Simulation summary

With AMSET (on r²SCAN's bands), we obtain for PbLi₄O₄ [Cmcm, no. 63] a μe in the photodiode of 77.0 cm²/Vs and a photodiode hole mobility μh of 3.7 cm²/Vs. With r2SCAN meta-GGA, we obtain for ZrTiAs2 [P-3m1] a total magnetic moment per atom of 0.00 μB/atom. Calculations on CuZrGeAs [P4/nmm, no. 129] with r²SCAN, from the optical spectrum yield a plasma frequency of the conduction electrons of 3.07 eV. Calculations on the (110) facet of SnCa₃H₂ [Cmcm, no. 63] (a different cut) with r2SCAN meta-GGA yield a surface energy of 0.90 J/m2. Calculations on AlHf₂N MAX phase (compare: mixture) with DFT-LDA yield a V0 (LDA) of 15.05 Å³ per atom and a LDA formation energy of -1.279 eV per atom. Calculations on kravtsovite (Ag₂PdS) with r²SCAN+rVV10 yield a calculated density of 8.65 g/cm³, an energy above the lowest-energy combination of other phases of 43 meV atom⁻¹, a cohesive energy per atom of 3.64 eV per atom and a density of states at the Fermi level of 0.11 per eV per atom. With r2SCAN meta-GGA, we obtain for ε-Ti₂N [P4₂/mnm, no. 136] (ISPIN = 1) a ΔEf of -1.46 eV per atom. When Ti2N (P42/mnm) is measured, the formation enthalpy is -397.4 kJ/mol (handbook value quoted as experimental). With a fit to the RPA's screening (on r²SCAN's bands), we obtain for Cd2GeSe4 [I-4] a range-separation parameter of 1.20 Å⁻¹. With Boltzmann equation in r²SCAN+U, we obtain for elpasolite CuNaRb₂F₆ (temperature: 300) (remark: without scattering by spins) an average lattice thermal conductivity at 300 K (r2SCAN+U) of 2.59 W/m·K, a lattice thermal conductivity along the least conductive direction at 300 K (BTE, r2SCAN+U) of 2.59 W/m·K and a κL,max/κL,min at 300 K from the r²SCAN+U phonon BTE of 1.00. With r2SCAN meta-GGA, we obtain for hexagonal Co2Ge [P63/mmc] a total magnetic moment per atom of 0.00 μB/atom. With HSE06 hybrid DFT, we obtain for hexagonal GaInO₃ a calculated Eg (direct) of 3.55 eV. As measured, GaInO3 (β-Ga2O3 type, C2/m) has a band gap of 3.3 eV (approximate). With r2SCAN meta-GGA, we obtain for Sc₄SrO₆ [Cmcm, no. 63] a total magnetic moment per atom of 0.00 μB/atom.